DFT results

## intermetallic Co2CuAl (No. 123)
PBEsol results
formation energy from the elements: -0.15 eV atom⁻¹

## HAlS2 (No. 31)
HSE06+D3(BJ) results
calculated electronic band gap: 2.71 eV

## lithium vanadium oxide Li3VO4 (No. 13), -1% uniaxial strain along [010]
mBEEF results
calculated electronic band gap: 2.62 eV
experiment: unstrained Li3VO4 (Pmn21): optical gap 3.87 eV (single crystal, UV-visible transmission edge)

## Ti3Ni4Ge4 (Immm), at 3 GPa
r2SCAN results
remark: doubtful: the average over energy may be far from the value at the Fermi level itself, and can even change the other way
average DOS within approximately ±0.4 eV of the Fermi level: 0.537 states/eV per atom

## lead tin cadmium telluride Pb3SnCd2Te6 (No. 164), P-3m1 order with 0% unlike pairs
HSE06 results
ΔE relative to the P3m1 configuration: -0.155 meV per atom

## indium aluminum antimonide In6AlSb7 (No. 146)
HISS results
V/N: 33.5 Å^3/atom

## intermetallic Co3Cu3Bi2 (No. 38)
WC results
net magnetic moment μ: 0.53 μB/atom

## Ir2AgZn5 (I4/mmm)
vdW-DF-C09 results
average DOS within approximately ±0.2 eV of the Fermi level: 0.376 states/eV per atom

## NiCuAl4 (P3m1), -2% biaxial strain in the (10-10) plane
EAM (force field) results
V/N: 14.7 Å^3/atom

## BiAs5S2Te7 (No. 8)
rVV10 results
As-site bond distance averaged over the first neighbor shell: 2.906 Å

## GeSiC2 (No. 25)
vdW-DF results
average DOS within approximately ±0.2 eV of the Fermi level: 0.297 states/eV per atom
mean Fermi speed: 6.957 10⁵ m/s

## zirconium copper antimonide ZrCu2Sb (No. 194)
r2SCAN+rVV10 results
average DOS within approximately ±0.2 eV of the Fermi level: 0.537 states/eV per atom